First-principles data

Experiment gives unstrained SiC (6H, P63mc) a hole mass of 1 m_e. We ran DFT (r2SCAN) on 33R-SiC (R3m) (-3% uniaxial strain along [11-20]) and found that its mh* (harmonic average over directions) is 0.651 mₑ, its elastic strain energy is 15.44 meV per atom and its axial stress under uniaxial loading (tensile positive) is -16.23 GPa.
When MgGeN2 (P3m1) is calculated with SevenNet-l3i5 (machine-learned potential), the minimum optical phonon frequency ω_min at the Γ point (imaginary modes negative) is 151.3 1/cm.
When In4Se3S (P3m1) (P3m1 order with 0% unlike pairs) is calculated with SCAN, the mh* (harmonic average over directions) is 0.192 mₑ.
Measurements on CaSnO3 (Pm-3m) at ambient pressure find a = 3.8 Å (diffraction). Measurements on CaSnO3 (perovskite type, Pnma) at ambient pressure find a density of 5.572 g/cm³ (X-ray cell volume). When cubic CaSnO3 (10 GPa) is calculated with DFT (PBEsol), the unit cell dimension a is 3.951 Å, the density is 5.568 g/cm³, the nearest-neighbor distance averaged over all atoms is 2.139 Å and the avg. NN distance at the Ca site (12 neighbors) is 2.794 Å.